DFT results

We ran DFT (PBEsol) on tetragonal RhAu₃Hf₂ (P4mm, no. 99) and found that its c-axis resistivity scaling figure of merit (ρ_0λ) is 52.68 10⁻¹⁶ Ω m².
When SrSi2 (P63mc) is calculated with DFT (PBEsol), the c-axis resistivity scaling figure of merit (ρ_0λ) is 59.62 10⁻¹⁶ Ω m², the Poisson's ratio (Voigt–Reuss–Hill average) is 0.236, the longitudinal sound velocity v_l (polycrystalline) is 5.810 km s⁻¹, the v_t (polycrystal) is 3.413 km s⁻¹ and the θ_D from the mean sound velocity is 392.5 K. Experiment gives SrSi2 (P4332) a Debye temperature of 380 K (polycrystal, from elastic constants, quoted from Hashimoto et al.).
We ran DFT (PBEsol) on Ca2RuRhGe2 (P-4m2) (on the lattice of Sr2RuRhGe2) and found that its c-axis resistivity scaling figure of merit (ρ_0λ) is 19.14 10⁻¹⁶ Ω m².
When rhombohedral YLaSeP (R3m, no. 160) is calculated with DFT (PBEsol) (remark: doubtful), the c-axis resistivity scaling figure of merit (ρ_0λ) is 21.54 10⁻¹⁶ Ω m².